Simulation summary

When a (110) slab of jadeite (NaAlSi2O6) is calculated with r²SCAN+rVV10, the valence band maximum below the vacuum level is 7.8 eV.
We ran PBE0 on monoclinic Ca3EuTi8F40 (space group Cm) and found that its V/N is 16 Å3/atom.
We ran r²SCAN+rVV10 on triclinic (NO2)8Pd(AsF6)7F6 (space group P-1) (remark: the magnetic order is undecided) and found that its highest magnetic moment on any atom is 0.39 μB, its magnetisation μ_0M is 0.01 T and its magnetic energy difference ΔE = E_other − E_FM (lowest-energy other order) is 0.0 meV per magnetic atom.
When orthorhombic AgCd2GaSe2S2 (space group Fmm2) is calculated with r²SCAN+rVV10, the shear modulus μ is 16 GPa and the Young's modulus is 45 GPa.
When orthorhombic SrGd2O4 (space group Pnma) is calculated with r²SCAN, the mass density is 7.31 g/cm^3, the energy relative to competing phases is -1 meV per atom and the energy of cohesion is 6.54 eV/atom.
When trigonal AgPd2Se3 (space group P-3m1) is calculated with r²SCAN, the heat of formation is -0.3 eV/atom.
We ran r²SCAN on a (100) slab of cubic V3Al2C (space group P4_132) and found that its specific surface energy is 2.7 J m⁻².
We ran r²SCAN+rVV10 on the neutral V_Se defect in orthorhombic PbTeSe3 (space group Pnma) (μ_Se at the Se-rich limit) and found that its defect formation enthalpy ΔH_f is 0.8 eV.
We ran derived from a search for surface states (r²SCAN) on Ti3GeO8 (space group Immm) (remark: may differ on a face or cut of like energy) and found that its fraction of the bulk semilocal band gap retained at the surface is 92 %.
When monoclinic Hf2MnSi2 (space group C2/m) is calculated with r²SCAN, the highest magnetic moment on any atom is 2.60 μB, the magnetisation μ_0M is 0.00 T, the magnitude of the spin polarisation of the Fermi-level density of states is 0.00 % and the magnetic energy difference ΔE = E_other − E_FM (lowest-energy other order) is -10 meV per magnetic atom.
When a (110) slab of tetragonal CdZn3O4 (space group I-42m) is calculated with r²SCAN, the specific surface energy is 1.1 J m⁻².
We ran HSE on antifluorite Sr2Si and found that its heat of formation is -0.4 eV/atom. In experiments on Sr2Si (Pnma), the formation enthalpy is -119.1 kJ/mol (powder, 298 K, Knudsen effusion mass spectrometry and weight loss).
We ran r²SCAN+rVV10 on a (001) slab of monoclinic Ag2CdGeTeSe3 (space group Cm) (remark: may be polar) and found that its specific surface energy is 0.8 J m⁻².
When InAl31Ge16Te16 (space group P2) is calculated with HSEsol, the V/N is 26 Å3/atom.
When the (100) surface of spinel ZnGa2O4 (space group Fd-3m) is calculated with G₀W₀@r²SCAN, with the vacuum from r²SCAN, the G0W0 ionization potential of the most stable surface is 8.26 eV and the EA (G0W0, most stable surface) is 3.28 eV.
We ran r²SCANh on trirutile LiNbWO6 and found that its V/N is 11 Å3/atom. In the lab, it shows a volume of 11.29 Å³/atom (diffraction).